Within optB86b-vdW, Nb2Pd in No. 140 (-1.6% biaxial strain in the (001) plane) is found to have an atomic volume of 16.9 A^3/atom.
Within DFT (r2SCAN), YCuZnAl in No. 160 is found to have an atomic volume of 18.6 A^3/atom.
Sc2PSe in C2/m was studied in DFT (r2SCAN), where its atomic volume equals 19.5 A^3/atom.
BaLaAu2Sn2 in P-3m1 (+0.5% uniaxial strain along [0001]) was studied in SevenNet-0 (machine-learned potential), where its atomic volume equals 29.5 A^3/atom.
ordered Na0.5Li1.5SrS2 in No. 8 was studied in DFT (LDA), where its atomic volume equals 20.6 A^3/atom.
Within PET-OMat-S (machine-learned potential), Ba2TaVN6 in No. 38 is found to have an atomic volume of 17.1 A^3/atom.
ZrZnBi in No. 139 was studied in hybrid DFT (HSE06), where its atomic volume equals 22.8 A^3/atom.
Within MACE-MPA-0+D3(BJ) (machine-learned potential), strontium yttrium niobate in No. 12 is found to have an atomic volume of 14.4 A^3/atom. In the lab, Sr2YNbO6 (P21/c) shows a volume of 14.05 Å³/atom (293 K, diffraction).
Pb2MgSnSe4 in No. 10 (+2.25% uniaxial strain along [010]) was studied in SG4, where its atomic volume equals 25.9 A^3/atom.
Within r2SCAN+D4, Cu2SO in Fmmm is found to have an atomic volume of 14.0 A^3/atom.
Ti2RhC in P63/mmc was studied in DFT (LDA), where its atomic volume equals 12.1 A^3/atom.
Within DFT (LDA), BaSrAlTaO6 in No. 216 is found to have an atomic volume of 11.7 A^3/atom.
Nb3Mo3PtAl in No. 146 was studied in r2SCAN+SOC, where its atomic volume equals 16.3 A^3/atom.
Within DFT (r2SCAN), ordered FeAl1.5Ga0.5 in No. 5 (+0.5% biaxial strain in the (001) plane) is found to have an atomic volume of 12.7 A^3/atom.
barium pernitride in No. 15 was studied in BLYP, where its atomic volume equals 19.8 A^3/atom. Experimentally, it has a volume of 18.39 Å³/atom (295 K, diffraction).
Ba2ZrSnO6 in No. 225 (at 2 GPa) was studied in optB88-vdW, where its atomic volume equals 14.5 A^3/atom.
Within HISS, Cu2ZnBr4 in No. 111 (at 1.5 GPa) is found to have an atomic volume of 24.6 A^3/atom.
Si2CGe in Fmm2 was studied in DFT (r2SCAN), where its atomic volume equals 16.4 A^3/atom.
Within PBE0, ordered Ba0.8Ca0.2Te in No. 139 (+1.6% biaxial strain in the (110) plane) is found to have an atomic volume of 42.8 A^3/atom.
CoPt4Ni in P4/mmm was studied in hybrid DFT (HSE06), where its atomic volume equals 14.3 A^3/atom.
Within SOGGA11, V6ZnSb in No. 200 is found to have an atomic volume of 15.2 A^3/atom.
Within r2SCAN+rVV10, hafnium trisulfide in No. 11 is found to have an atomic volume of 20.3 A^3/atom.
NiAgIn4 in No. 123 (at 3 GPa) was studied in r2SCAN-L, where its atomic volume equals 21.3 A^3/atom.
Within hybrid DFT (HSE06), MnPdNi2 in No. 123 (remark: doubtful: it relaxed to a cell whose proportions differ from the given one's by over 8%) is found to have an atomic volume of 13.3 A^3/atom.